We ran DD-RSH-CAM on wurtzite-derived Zn2PN3 and found that its computed maximum gap around the Fermi energy is 4.877 eV and its computed E_LUMO − E_HOMO is 4.877 eV. Experimentally, it has a band gap of 4.2 eV (powder, N K-edge X-ray emission and absorption spectroscopy).
When the (110) triclinic LiC2HO2 surface (P-1, no. 2) (8.9 Å film) is calculated with vdW-DF-C09, the E_vac − E_VBM is 6.55 eV.
When the neutral point defect Cl_Au in rhombohedral AuOCl (R-3, no. 148) (36-atom cell, from the pure elements) is calculated with DFT (r2SCAN), the E_form is 2.45 eV.
When hexagonal Ti2Cu3Si (P63/mmc, no. 194) is calculated with DFT (r2SCAN), the electronic DOS in a window of about ±0.4 eV centered on the Fermi energy is 0.506 states/eV per atom, the degree of spin polarisation around E_F is 11.25 %, the Voigt–Reuss–Hill shear modulus is 94.43 GPa, the polycrystalline Young's modulus (Hill) is 236.7 GPa, the second-order elastic constant C11 is 289.9 GPa and the second-order elastic constant C12 is 101.3 GPa.